Calculated properties

Al2GaScN4 (Cm, #8), neutral native scandium interstitial (Sc_i), 32-atom supercell | DFT-PBE | calculated maximum gap around the Fermi energy: 1.121 eV | calculated HOMO-LUMO energy gap ΔEHL: 0.000 eV
Rh (Fm-3m), (111) surface, 4.4 Å film | DFT-PBEsol (remark: doubtful: it includes the strain energy of another functional's geometry) | γ_surf: 2.4 J m⁻²
AlGa2P2As (P3m1, #156), neutral aluminum vacancy defect (VAl), 24-atom cell, chemical potentials of the pure elements | DFT (LDA) (remark: doubtful) | formation energy E_f: 3.6 eV
GeSiO4 (I4_1md, #109), (110)-oriented surface, film thickness 8.6 Å | DFT (LDA) (remark: doubtful: it includes the strain energy of another functional's geometry) | γ_surf: 1.4 J m⁻²
nickel(II) telluride, thin film exposing the (10-10) face, ca. 14 Å thick, outermost tellurium exchanged for sulfur | DFT-PBEsol | calculated band gap: 0.0 eV
Al2BiScO6 (R3, #146) | rSCAN | calculated band gap: 3.4 eV
CrTi2Zr2N5 (Immm, #71) | SevenNet-0 (machine-learned potential) | volume per atom: 11 Å³ per atom
orthorhombic ruthenium diboride, neutral ruthenium vacancy defect (VRu), 24-atom cell, B-rich growth conditions | AM05 (remark: doubtful: it includes the strain energy of another functional's geometry) | formation energy E_f: 3.7 eV
In2AsSb (R-3m), (11-20) surface, 4.1 Å film | DFT-PBE | D(E) averaged from about 0.2 eV below to about 0.2 eV above EF: 0.337 states/eV per atom
diamond-cubic Ge (Fd-3m), (001) surface, 11.5 Å film, hydrogen-capped | DFT-HSE06 | calculated minimum direct band gap: 1.518 eV
Si3CGe2 (Imm2), (100) surface, 9.0 Å film | DFT-PBEsol | γ_surf: 1.1 J m⁻²
TiO2-II (Pbcn), Pd substituting for Ti, 1 in 8 | DFT-PBEsol | calculated maximum gap around the Fermi energy: 1.209 eV | calculated HOMO-LUMO energy gap ΔEHL: 1.209 eV; vs experimental value: TiO2 (Pbcn): band gap = 3.18 eV (powder, nanostructure, valence-loss EELS and UV-VIS diffuse reflectance)
Ge3SSeTe (P3m1, #156), (11-20)-oriented surface, film thickness 9.9 Å | WC | valence band maximum below the vacuum level: 4.6 eV
Sn3HfO8 (I-42m, #121) | MACE-MPA-0+D3(BJ) (machine-learned potential) (remark: doubtful: the cell and its end members may not have kept one structure) | ΔE_mix vs. P42/nmc HfO2 and P42/nmc SnO2: 12.16 meV per atom
In3Au2Sb (R3m, #160), indium-site zinc (ZnIn) (site 1 of 3), 1/12 substitution | SevenNet-l3i5 (machine-learned potential) | substitutional energy: 0.1 eV
AlGa (R-3m, #166) | DFT-PBEsol | unit-cell parameter a: 2.866 Å | length of lattice vector c: 14.32 Å | D_calc: 4.731 g/cm³ | average distance from each atom to its closest neighbor: 2.866 Å | minimum distance between any two atoms: 2.866 Å
BiFe2V2Sb (P-4m2, #115) | DFT (LDA) (remark: doubtful: it includes the strain energy of another functional's geometry) | ΔE_mix vs. F-43m VFeSb and F-43m VFeBi: 4.435 meV per atom
alpha-gallium, (010)-oriented surface, film thickness 7.6 Å | DFT-PBEsol | D(E) averaged from about 0.2 eV below to about 0.2 eV above EF: 0.578 states/eV per atom
Janus SnSSe, two-dimensional crystal, layer count 4 | PBEsol+D3(BJ) (remark: doubtful) | E_vac − E_CBM: 5.3 eV
SnHfZnMgO6 (R3, #146) | DFT-PBEsol | volume per atom: 11 Å³ per atom
Al2GeSiO7 (Cm, #8) | DFT-PBE (remark: doubtful: it includes the strain energy of another functional's geometry) | formation energy: -2.5 eV per atom
yttrium phosphide (Fm-3m, #225), (001)-oriented surface, film thickness 22.4 Å | DFT-r2SCAN | work function: 4.1 eV
SnHfGe2O8 (I-4m2, #119) | MACE-MPA-0 (machine-learned potential) | volume per atom: 12 Å³ per atom
beta-ZnP2 (P21/c), (001) surface, 11.2 Å film | DFT-PBE | γ_surf: 0.7 J m⁻²